First-principles data

[HSE06 hybrid DFT] β-BeO, +2% biaxial strain in (110), no Poisson relaxation: computed smallest direct gap = 8.647 eV [expt.: unstrained BeO (wurtzite, P63mc): band gap = 10.6 eV]
[r²SCAN+D3(BJ)] Cu2Ge (Fm-3m): volume = 14.6 Å³/atom
[r2SCAN meta-GGA] Y2S2Se (Immm, No. 71), applied [010]–[100] shear of +6.75%: computed band gap = 2.15 eV
[MS0] ordered In0.25Al0.5Ga0.25As0.5Sb0.5 (Pm, No. 6), (010) plane strained biaxially by -1.5%: computed band gap = 0.41 eV
[DFT-LDA] enargite-type Cu3PS4, (010) plane strained biaxially by -1.5%: volume = 16.1 Å³/atom [expt.: unstrained Cu3PS4 (Pmn21): volume = 17.52 Å³/atom (diffraction)]
[r²SCAN0] Ga2Se5 (C2/m, No. 12): computed band gap = 2.66 eV
[HSE06 hybrid DFT] ordered Si0.5Ge0.5O2 (Cm, No. 8): density = 2.717 g/cm³, mean distance to the nearest neighbour = 1.644 Å, lattice constant a = 10.20 Å, lattice constant b = 8.948 Å, lattice constant c = 5.068 Å, β of the conventional cell = 119.5 °
[MS-PBEl] VLa2CdO6 (R-3, No. 148): magnetic moment = 0.10 μB/atom